Computed values

HfN (hafnium nitride) in R-3m
functional: r²SCAN, Reuss's bound at 300 K
BR (300 K, r2SCAN): 266.3 GPa
experimental value: HfN (rock salt, Fm-3m): bulk modulus 306 GPa

Bi5Sn3Sc in P3m1
functional: r²SCAN+rVV10
net spin moment: 0.00 μB per atom

FeV3S4Cl4 in Cc
functional: r²SCAN+D4
volume: 20.0 Å3/atom

Zr3GeO8 in I-42m
functional: r2SCAN
volume: 11.0 Å3/atom
experimental value: volume 10.91 Å³/atom (diffraction)

ZrY3H8 in Pm-3m
functional: r2SCAN
enthalpy of formation: -0.76 eV per atom

Zn2CdTeSe2 in Cc
functional: HSE06, with r²SCAN's spin-orbit correction
calculated band-gap energy (Eg) in the PV cell: 1.73 eV

Nb3Ca5O12 in P21/c
functional: r2SCAN
enthalpy of formation: -3.17 eV per atom

MoCu5O4 in P-3
functional: r2SCAN
net spin moment: 0.00 μB per atom

CrTiB4 in Immm
functional: r2SCAN
enthalpy of formation: -0.71 eV per atom

MoBr3 (molybdenum tribromide) in R-3c
functional: HSE06
HSE06 mean altermagnetic band splitting: 0.052 eV

Mo4YN5 in Pbcm, NSP calculation
functional: r2SCAN
crystallographic density Dx: 7.44 g/cm3
cohesive energy: 5.89 eV per atom
N(EF): 0.236 per eV per atom

Ir2RuO7 in Cc
functional: r²SCAN+rVV10
volume: 10.5 Å3/atom